PbGe5 (space group P21), +1% biaxial strain in the (001) plane / SevenNet-l3i5 (machine-learned potential) / volume 24.1 Å³/atom
tetragonal NaCuS (space group P4/nmm) / PET-OMat-S (machine-learned potential) / volume 16.9 Å³/atom
hexagonal TiSiC2 (space group P6_3mc), P3m1-ordered, unlike-pair fraction 50% / PET-OMAD-S (machine-learned potential) / volume 11.6 Å³/atom
trigonal Mg3SeTe2 (space group P3m1) / LDA (remark: doubtful) / volume 29.8 Å³/atom
rhombohedral BiSbS3 (space group R3m) / PBE+D3(BJ) / volume 24.5 Å³/atom
cubic Ga3Li (space group Pm-3m), (111) plane strained biaxially by -2.4% / r²SCAN / volume 15.8 Å³/atom
A7 Sb / PET-OMat-S (machine-learned potential) / volume 32.0 Å³/atom [lab value: volume = 29.99 Å³/atom (78 K, diffraction)]
rhombohedral LiAgSb2O6 (space group R32) / MACE-MPA-0 (machine-learned potential) / volume 11.8 Å³/atom
trigonal HfZrMoN3 (space group P3m1) / SevenNet-0 (machine-learned potential) / volume 11.4 Å³/atom
β-cristobalite SiO2 (space group I-42d), (001) plane strained biaxially by +1% / BKS (force field) (remark: doubtful) / volume 17.0 Å³/atom [lab value: unstrained SiO2 (P3121): volume = 12.56 Å³/atom (diffraction)]
L12 TaCo3 (space group Pm-3m), (111) plane strained biaxially by -1.5% / EAM (force field) / volume 12.1 Å³/atom [lab value: unstrained TaCo3 (Pm-3m): volume = 12.36 Å³/atom (diffraction)]
TaWMo (space group Fmm2), +3% biaxial strain in the (001) plane / LDA / volume 16.3 Å³/atom
monoclinic Sb4As3I3 (space group C2/m), (001) plane strained biaxially by -2% / PBE+D3(BJ) / volume 29.2 Å³/atom
YIn3 (space group Pm-3m), at 10 GPa / PET-OMAD-S (machine-learned potential) / volume 21.1 Å³/atom [lab value: YIn3 (Pm-3m) at ambient pressure: volume = 24.33 Å³/atom (diffraction)]
tetragonal Ge2STe (space group P4/mmm) / SevenNet-l3i5 (machine-learned potential) / volume 24.0 Å³/atom
trigonal Zn3S2Se (space group P3m1) / SevenNet-0 (machine-learned potential) / volume 21.3 Å³/atom
monoclinic ScAlSi2O7 (space group C2) / GGA-PBE / volume 10.7 Å³/atom
monoclinic CdAlGaS4 (space group P2), +1% [100] uniaxial strain / GGA-PBE / volume 23.5 Å³/atom
Be3MgO4 (space group I-42m), -1.5% biaxial strain in the (100) plane / MACE-MPA-0 (machine-learned potential) / volume 8.1 Å³/atom
trigonal Hf2MoCN2 (space group P3m1) / GGA-PBEsol / volume 11.1 Å³/atom
rhombohedral InAlN2 (space group R3m), at a pressure of 3 GPa / revPBE / volume 13.2 Å³/atom
tetragonal Sr3TiMoO7 (space group I4mm), (100) plane strained biaxially by +3% / GGA-PBE / volume 14.0 Å³/atom
orthorhombic Ni2InSb (space group Pmma) / PET-OMat-S (machine-learned potential) / volume 17.5 Å³/atom
orthorhombic Ca2CdZnO4 (space group Pmm2) / MACE-MPA-0 (machine-learned potential) / volume 13.0 Å³/atom
rhombohedral ZnIn2SiO6 (space group R-3), (0001) plane strained biaxially by +3% / PET-MAD-S 1.6 (machine-learned potential) / volume 10.9 Å³/atom
hexagonal CdSe / r²SCAN / volume 29.0 Å³/atom [lab value: volume = 28.05 Å³/atom (diffraction)]
orthorhombic Nb2WCN2 (space group Amm2) / GGA-PBE / volume 10.8 Å³/atom
trigonal WNb3S7Se (space group P3m1), at a pressure of 3 GPa / rev-vdW-DF2 / volume 18.4 Å³/atom
rhombohedral Ga2TeSe (space group R3m), (0001) plane strained biaxially by -0.75% / PBEsol+D3 / volume 26.6 Å³/atom
Fe2Co (space group R32) / PET-MAD-S 1.6 (machine-learned potential) / volume 9.9 Å³/atom
rhombohedral Li2CdZnF6 (space group R3), +2.4% [11-20] uniaxial strain / GGA-PBEsol / volume 11.2 Å³/atom
tetragonal HfZrO4 (space group I-4m2) / GGA-PBE / volume 14.2 Å³/atom